DFT results

Compound, Space group, System, Functional, Remark, Result, experiment
SnCd2MgO4, "Amm2, No. 38", -, r2SCAN+D3(BJ), -, volume 14.8 Å³/atom, -
TaReS2Te2, P-6m2, -, GGA-PBE, -, density of states within about 0.2 eV of the Fermi level 0.580 states/eV per atom, -
ScBa2SbO6, "P4/mmm, No. 123", -, HSEsol, -, calculated smallest direct gap 2.238 eV, "ScBa2SbO6 (Fm-3m): band gap 4.2 eV (powder, diffuse reflectance)"
Sb2Se2Te, R3m, -1% biaxial strain in the (0001) plane, HSE06@PBE, "doubtful: the step to a band edge, which was taken from another method's bands, may not hold here", calculated band gap 0.27 eV, -